r²SCAN+rVV10 run on IrMoO5 in C2/c (remark: the magnetic order is undecided) finished: magnetic moment per atom = 0.0 μ_B/atom
r²SCAN+rVV10 run on Mn3Se2S in Cmcm finished: largest atom-resolved magnetic moment = 4.28 Bohr magnetons, magnetization = 0.00 T, energy change from FM to the most stable non-FM ordering = -205 meV per magnetic atom
r²SCAN+rVV10 run on VNbO4F2 in Pmn2_1, orthorhombic, no spin finished: mass density = 3.97 g/cm^3, energy of cohesion = 5.95 eV atom⁻¹
r2SCAN meta-GGA run on AgTlK4S4(0 1 0) surface in I222, orthorhombic finished: E_surf = 0.2 J/m²
r²SCAN+rVV10 run on Pa2BiS6(10-10) surface in P-3, trigonal finished: E_surf = 0.6 J/m²
r2SCAN meta-GGA run on VBeYO4 in P2_1/m, monoclinic finished: volume = 10 Å^3/atom
r2SCAN meta-GGA run on NiS(3 1 1) surface in Fm-3m, cubic finished: E_surf = 0.9 J/m²
r2SCAN meta-GGA run on Be2La2GeSi(1 1 0) surface in Imm2, orthorhombic finished: WF = 3.2 eV
the learned potential PET-MAD, at its own relaxed structure and not DFT's run on ZnSb in C2/m finished: equilibrium volume predicted by a machine-learned interatomic potential = 26.30 Å^3/atom, MLIP formation energy (MLIP-relaxed structures) = -0.069 eV atom⁻¹, ML-potential decomposition energy (negative if stable, all structures relaxed with the same potential) = 15 meV atom⁻¹ [measured: ZnSb (Pbca): volume 24.41 Å³/atom (diffraction), formation enthalpy -4.552 kcal/mol, or -0.0987 eV/atom (298 K)]
r2SCAN meta-GGA run on YMn4Al8 in I4/mmm finished: largest atom-resolved magnetic moment = 2.74 Bohr magnetons, magnetization = 0.00 T, absolute DOS spin polarization at E_F = 0.00 %, energy change from FM to the most stable non-FM ordering = -20 meV per magnetic atom
r2SCAN meta-GGA run on SrMn2Co2Al2Ge2 in P4mm finished: spin polarisation of the current along its most favourable direction = 9 %, largest altermagnetic band splitting = 0.68 eV, avg. altermagnetic splitting ΔE_avg = 0.173 eV, E(lowest non-altermagnetic order) − E(lowest altermagnetic order) = 0.0 meV per magnetic atom
r²SCAN+rVV10 run on Li2BeF4 in Pnma finished: bulk modulus B_0 = 60 GPa
r2SCAN meta-GGA run on Si3O4 in C2, monoclinic finished: mass density = 2.52 g/cm^3, energy relative to competing phases = 36 meV atom⁻¹, energy of cohesion = 6.18 eV atom⁻¹
r2SCAN meta-GGA run on KNaMoO4 in P3m1, (10-11) surface (remark: perhaps lowered by a distortion) finished: E_surf = 0.3 J/m²
r2SCAN meta-GGA run on ZrLaO2 in Fd-3m, cubic finished: mass density = 7.67 g/cm^3, energy relative to competing phases = 275 meV atom⁻¹, energy of cohesion = 6.60 eV atom⁻¹, density of states at the Fermi level = 0.55 per eV per atom
HSE06 hybrid DFT run on Cs2Se in Fm-3m, cubic finished: calculated min. direct gap = 3.17 eV
r2SCAN meta-GGA run on Zn2HfO4 in Pc finished: mass density = 7.74 g/cm^3, energy relative to competing phases = 37 meV atom⁻¹, energy of cohesion = 5.48 eV atom⁻¹
r2SCAN meta-GGA run on GaSiP in Imm2, no spin finished: enthalpy of formation = -0.3 eV atom⁻¹
r2SCAN meta-GGA run on Y2Ca3P4 in C2/c, monoclinic finished: magnetic moment per atom = 0.0 μ_B/atom
r²SCAN+U run on Cr2AgNa2O8 in P2_1/c, monoclinic finished: largest atom-resolved magnetic moment = 0.41 Bohr magnetons, magnetization = 0.00 T, energy change from FM to the most stable non-FM ordering = -12 meV per magnetic atom
r2SCAN meta-GGA run on LiBO2 in Pna2_1, orthorhombic finished: mass density = 2.88 g/cm^3, energy relative to competing phases = -27 meV atom⁻¹, energy of cohesion = 5.93 eV atom⁻¹ [measured: LiBO2 (phase not stated): density 2.18 g/cm³ (298 K, monoclinic)]
r2SCAN meta-GGA run on Sn2MgY3 in P-3m1, trigonal finished: enthalpy of formation = -0.6 eV atom⁻¹
r2SCAN meta-GGA run on La7Bi2Br6 in Fm-3m, (210) surface finished: E_surf = 0.5 J/m²
r2SCAN meta-GGA run on Rh5Co4Zr in P4/m, tetragonal finished: largest atom-resolved magnetic moment = 2.21 Bohr magnetons, magnetization = 0.94 T, absolute DOS spin polarization at E_F = 51 %, energy change from FM to the most stable non-FM ordering = 86 meV per magnetic atom